MACE-MPA-0 (machine-learned potential) predicts that FeNiBi2 in Cmmm (+2.4% uniaxial strain along [100], other dimensions held) has an energy relative to the unstrained cell of 4.256 meV/atom and a uniaxial stress, positive in tension of 2.652 GPa.
DFT (PBEsol) predicts that NaLa<sub>2</sub>FeO<sub>6</sub> in R-3 ((11-20) biaxial strain, ε = +2%) (remark: doubtful) has a mean electron effective mass of 1.35 m_e.
revPBE predicts that MgCr<sub>2</sub>O<sub>4</sub> in I4<sub>1</sub>/amd has a largest spin moment on one atom of 2.380 μB. Experiment gives it an ordered moment of 1.94 μB (for Cr, neutron diffraction).
DFT-LDA gives B1 PbS ((001) biaxial strain, ε = -1%) a volume of 24 Å³/atom. In the lab, unstrained PbS (Fm-3m) shows a volume of 26.15 Å³/atom (diffraction).
DFT-LDA predicts that Sc<sub>2</sub>In<sub>3</sub>AlN<sub>6</sub> in Pm has a computed smallest direct gap of 1.695 eV.
DFT-LDA predicts that TiHf<sub>2</sub>NbO<sub>8</sub> in Cmm2 has a lattice constant a of 6.650 Å, a lattice constant b of 6.697 Å, a lattice constant c of 6.182 Å, a density of 7.548 g/cm³ and a mean distance to the nearest neighbour of 1.994 Å.
DFT (PBE) predicts that Li<sub>2</sub>BiNbO<sub>6</sub> in R3 (remark: doubtful) has a hole mass (harmonic mean over directions) of 2.842 m_e.
DFT (PBE) gives ZrPt2NiGe4 in Pm a density of states within about 0.2 eV of the Fermi level of 0.544 states/eV per atom.
PET-OMat-S (machine-learned potential) predicts that Li<sub>2</sub>Al<sub>2</sub>SiGe<sub>3</sub>O<sub>12</sub> in P1 (uniaxial strain ε = +1.6% along [100]) has a volume of 11 Å³/atom.
PBE+D3(BJ) predicts that Ge3S4Se2 in P-3m1 has a volume of 20 Å³/atom.
MACE-MPA-0 (machine-learned potential) predicts that Ba2 Hf1 Nb1 O6 in P4/mmm, No. 123 (+6.75% shear strain between [001] and [110]) has an energy relative to the unstrained cell of 14.52 meV/atom and a shear stress of 4.837 GPa.
DFT-LDA predicts that BeZnS<sub>2</sub> in R3m (biaxially strained by +3% in the (0001) plane, cell otherwise fixed) (remark: doubtful) has a mean electron effective mass of 0.22 m_e.
DFT (PBE) predicts that NiCoIn in P6<sub>3</sub>/mmc has a lattice constant a of 4.342 Å, a lattice constant c of 5.176 Å, a density of 9.136 g/cm³ and a mean distance to the nearest neighbour of 2.534 Å.
SevenNet-0 (machine-learned potential) gives Sc<sub>2</sub>Al<sub>5</sub>BN<sub>8</sub> in P3m1 a formation energy of -1.3 eV/atom.
DFT (PBE) gives L12 LaPb3 in Pm-3m (remark: without LO-TO splitting) a highest zone-center phonon frequency of 110 cm-1.
PET-OMat-S (machine-learned potential) gives Rb2PtI6 in Fm-3m a formation energy of -0.9 eV/atom.